rMS-RPBEl run on PbSe2 (space group I4/mcm, no. 140), manganese incorporated on the lead sublattice (Mn_Pb), sublattice concentration 1/8 finished: calculated energy gap between occupied and unoccupied states = 0.091 eV
hybrid DFT (HSE06) run on CaFePC (space group P4/nmm, no. 129) finished: average volume per atom = 15.0 Å³ per atom
DFT (r2SCAN) run on NiSi2P3 (space group Imm2, no. 44) finished: unit cell dimension a = 3.509 Å, b-axis lattice constant = 11.07 Å, c-axis length = 5.279 Å, mass density = 3.366 g/cm3, nearest-neighbor distance averaged over all atoms = 2.206 Å, smallest interatomic separation = 2.169 Å; vs experiment: a = 3.505, b = 11.071, c = 5.307 Å (X-ray diffraction, on the paper's own axes)
DFT (PBEsol) run on YbNi4As2 (space group P4_2/mnm, no. 136), (001) face, 5.5 Å thick film finished: vacuum work function = 4.13 eV
DFT (PBEsol) run on Fe3CoPtNi3 (space group Fmmm, no. 69), copper incorporated on the nickel sublattice (Cu_Ni) (site 1 of 3), 8.33% Cu doping finished: near-Fermi-level density of states (DOS, window half-width ≈ 0.4 eV) = 0.926 states/eV per atom, spin polarization near EF = -38.38 %, total spin magnetic moment of the cell = 46.78 Bohr magnetons, maximum atom-resolved spin moment = 2.765 Bohr magnetons
r2SCAN+D3(BJ)-ATM run on Ti2Mo2Ru (space group I4/mmm, no. 139), (110) face, 6.5 Å thick film finished: surface energy γ = 3.01 J/m^2
hybrid DFT (HSE06) run on Zn2SeTe (space group P3m1), neutral Te-on-Zn antisite (next to 3 Se and 1 Te), 36-atom cell finished: average outward displacement of the defect's nearest neighbors = 0.296 Å, largest displacement magnitude among host-lattice atoms = 0.332 Å
DFT (r2SCAN) run on BaRhTeO6, (11-20)-oriented slab, ≈8-Å-thick layer, indices in the ordered crystal's lattice basis finished: near-Fermi-level density of states (DOS, window half-width ≈ 0.2 eV) = 0.205 states/eV per atom, spin polarization near EF = -99.90 %, maximum atom-resolved spin moment = 0.608 Bohr magnetons
DFT (r2SCAN) run on NbCuIn2 (space group P4/mmm, no. 123) finished: unit cell dimension a = 4.236 Å, c-axis length = 4.010 Å
MACE-MPA-0 (machine-learned potential) run on Ta7NbN8 (space group C2, no. 5), carbon incorporated on the nitrogen sublattice (C_N) (site 4 of 4), sublattice concentration 1/24 finished: ΔE_sub = 1.89 eV
hybrid DFT (HSE06) run on Ag9ZnAl2 (space group P4/mmm, no. 123) finished: near-Fermi-level density of states (DOS, window half-width ≈ 0.4 eV) = 0.252 states/eV per atom
DFT-LDA run on Ba2IrCuS6 (space group I4/m, no. 87) (remark: doubtful: it includes the strain energy of another functional's geometry) finished: formation energy from the elements = -1.13 eV/atom
DFT (PBEsol) run on Ba2ZnO3 (space group C2/c, no. 15), gold incorporated on the zinc sublattice (Au_Zn), sublattice concentration 1/4 finished: calculated widest gap in the density of states around EF = 2.242 eV, calculated energy gap between occupied and unoccupied states = 0.305 eV
hybrid DFT (HSE06) run on RbAu2AsS4 (space group I222, no. 23) finished: average volume per atom = 28.9 Å³ per atom
BEEF-vdW run on AgBS2 (space group C2/c, no. 15) finished: electron effective mass m* = 0.82 m0
DFT (r2SCAN) run on Ca2PtAl3 (space group R-3m), Mg substituting for Ca, 25% Mg finished: near-Fermi-level density of states (DOS, window half-width ≈ 0.4 eV) = 0.386 states/eV per atom
hybrid DFT (HSE06) run on Ni3Fe (space group P4/nmm, no. 129), (100) face, 4.9 Å thick film finished: total magnetic moment per atom = 1.43 Bohr magnetons per atom
GW (G0W0@HSE06) run on BaSe2S (space group P-42_1m, no. 113) finished: calculated widest gap in the density of states around EF = 2.577 eV, calculated energy gap between occupied and unoccupied states = 2.577 eV
DFT (PBEsol) run on CsKNaI3 (space group C2/m, no. 12) finished: orientationally averaged effective hole mass (harmonic average) = 1.061 m0, energy of mixing ΔE_mix (reference states: CsK2I3 and CsNa2I3, both in space group P-3m1) = 9.433 meV atom⁻¹
hybrid DFT (HSE06) run on Pt7Ni (space group Fm-3m), neutral B interstitial, 32-atom cell (remark: doubtful: the cells may be in different spin or electronic states, so their differences needn't come from the stated change) finished: near-Fermi-level density of states (DOS, window half-width ≈ 0.4 eV) = 0.600 states/eV per atom, spin polarization near EF = -24.97 %, total spin magnetic moment of the cell = 14.56 Bohr magnetons, maximum atom-resolved spin moment = 1.437 Bohr magnetons
DFT (r2SCAN) run on Sr3Al3Ge2SbO14 (space group P321, no. 150) finished: unit cell dimension a = 8.311 Å, c-axis length = 5.052 Å
DFT (r2SCAN) run on Sc2ZrZn (space group P4/mmm, no. 123), (110) face, 9.0 Å thick film finished: near-Fermi-level density of states (DOS, window half-width ≈ 0.2 eV) = 0.762 states/eV per atom
DFT (r2SCAN) run on Hf3Sb (space group P1, no. 1), bismuth incorporated on the antimony sublattice (Bi_Sb), sublattice concentration 1/8 finished: unit cell dimension a = 5.680 Å, b-axis lattice constant = 8.418 Å, c-axis length = 8.429 Å, average nearest-neighbor distance at the 9-coordinate dopant site = 2.986 Å, volumetric strain based on volume per atom = 0.543 %
SOGGA run on LaRhSn5 (space group P4/mmm), neutral Rh-on-La antisite, 28-atom cell, from the pure elements (remark: doubtful: it includes the strain energy of another functional's geometry) finished: defect formation enthalpy ΔHf = 2.84 eV